DFT results

Formula & Symmetry & System & observed & Theory & Remark & Result \\
\hline
InGa2BN4 & R3m & - & - & HSE06 & - & calculated band gap 2.10 eV \\
Ta3Rh3Cu4 & P3m1 & - & - & MACE-MPA-0 (machine-learned potential) & - & lowest optical phonon at the zone centre (negative if imaginary) 24.77 cm⁻¹ \\
YZnPTe & R-3m & - & - & HSE06+D3 & - & volume 25.2 Å³ per atom \\
InGa4P4Sb & Imm2 & -1% biaxial strain in the (001) plane & - & r2SCAN & - & energy relative to the unstrained cell 1.783 meV/atom; mean in-plane stress, positive in tension -1.243 GPa \\
C6H4F8N2O6 & P-1 & +0.8% biaxial strain in the (100) plane & - & HISS & - & calculated band gap 7.33 eV \\
Ba2GeS3 & C2/c & - & - & SOGGA & - & onset of strong absorption (10 per μm) 2.682 eV; reflectance at 589 nm 26.42 %; refractive index at 589 nm 3.115; extinction coefficient at 589 nm 0.000; extinction coefficient at 193 nm 1.627 \\
C6H6BrN & P21/m & - & - & RS-DDH & - & calculated smallest direct gap 6.309 eV \\
NiAs-type niobium monosulfide & P63/mmc & at 5 GPa & - & HSE12s & - & calculated band gap 0.00 eV \\
4H-silver & - & -3% uniaxial strain along [0001] & - & SCC-DFTB (tight binding) & doubtful: the k-mesh, or the interpolation on it, may be too coarse & energy relative to the unstrained cell 4.102 meV/atom; uniaxial stress, positive in tension -1.788 GPa \\
Hg7Cu & Fmmm & - & - & PBEsol & - & volume 21.4 Å³ per atom \\
InSbSTe2 & Imm2 & - & - & PBEsol & - & density 6.332 g/cm³; mean distance to the nearest neighbour 2.889 Å; lattice constant a 4.147 Å; lattice constant b 6.050 Å; lattice constant c 21.90 Å; mean distance from the In site to its 6 nearest neighbours 2.992 Å \\
MnCo3Al2 & P4/mmm & - & - & SevenNet-l3i5 (machine-learned potential) & - & elastic constant C44 102.0 GPa; Poisson's ratio (Hill average) 0.356; longitudinal speed of sound in a polycrystal 6.772 km/s; transverse speed of sound in a polycrystal 3.203 km/s; elastic Debye temperature 474.6 K \\
MgHg3SeTe3 & P3m1 & - & - & PET-MAD-S 1.6 (machine-learned potential) & - & volume 33.7 Å³ per atom \\
C10H10Br2N2 & P-1 & - & - & EV93 & doubtful & hole mass (harmonic mean over directions) 4.704 m_e \\
In2GaAlO6 & Cm & - & - & GW (G₀W₀@PBE) & - & calculated band gap 3.28 eV \\
CsRb2CdF5 & Immm & - & - & r2SCAN & - & volume 20.9 Å³ per atom \\
PuCoC2 & Amm2 & - & - & LDA & - & net magnetic moment 1.17 μB per atom \\
NbPtS2Se2 & Pm & - & - & vdW-DF-cx & - & density of states within about 0.2 eV of the Fermi level 0.527 states/eV per atom \\
Fe2Mn & C2/m & +1.5% uniaxial strain along [010] & - & HSE06 & - & calculated band gap 0.00 eV \\
AuTaBr6 & R-3 & - & - & GLLB-SC & doubtful & hole mass (harmonic mean over directions) 0.807 m_e \\
Cs2LiMnH6 & P-3m1 & - & - & PBEsol & - & elastic constant C44 6.37 GPa; largest spin moment on one atom 2.052 μB; magnetocrystalline anisotropy (positive for an easy axis) -0.060 meV/atom; magnetocrystalline anisotropy per volume (positive for an easy axis) -0.608 MJ/m³; Poisson's ratio (Hill average) 0.254; longitudinal speed of sound in a polycrystal 3.010 km/s \\
corundum-type V2O3 & R-3c & +2% uniaxial strain along [11-20] & unstrained V2O3 (R-3c): volume 9.91 Å³/atom (diffraction) & PBEsol & doubtful & volume 9.5 Å³ per atom \\
Ag2BiGaSe4 & P-1 & C2/m order & - & HSE06 & doubtful: the cells may differ in a second way, such as a distortion that only some of them made, so their differences needn't come from the stated change & calculated band gap 0.00 eV \\
In3SiCP2N & Pm & - & - & HSE06 & - & calculated smallest direct gap 0.645 eV \\
MnP-type palladium monosilicide & - & at 4.5 GPa & PdSi (Pnma) at ambient pressure: volume 14.51 Å³/atom (diffraction) & PET-OMat-S (machine-learned potential) & - & volume 14.6 Å³ per atom \\
MgZnSn2P4O16 & C2/m & - & - & r2SCAN & - & lattice constant a 15.11 Å; lattice constant b 5.275 Å; lattice constant c 7.914 Å; density 4.273 g/cm³; mean distance to the nearest neighbour 1.602 Å; β of the conventional cell 119.4 ° \\
Sr2CdZnO2Se2 & P3m1 & on the lattice of Sr2CdZnO2S2 & - & SCAN+rVV10 & - & mean electron effective mass 0.23 electron masses \\
Sr2Ca4SeTe5 & C2/m & -1% uniaxial strain along [010] & - & r2SCAN & doubtful & mean electron effective mass 0.37 electron masses \\
Cd3HgS2Te2 & Pm & - & - & r2SCAN & - & formation energy -0.52 eV per atom \\
MnNiSe2O8 & P-3m1 & - & - & PBEsol+U & not the ground state & largest spin moment on one atom 4.725 μB \\
VMo5 & Cmmm & - & - & WC & - & density of states within about 0.2 eV of the Fermi level 0.549 states/eV per atom \\
rhombohedral silver bismuth selenide & - & at 1.5 GPa & AgBiSe2 (R-3m) at ambient pressure: volume 24.77 Å³/atom (diffraction) & r2SCAN & - & volume 24.3 Å³ per atom \\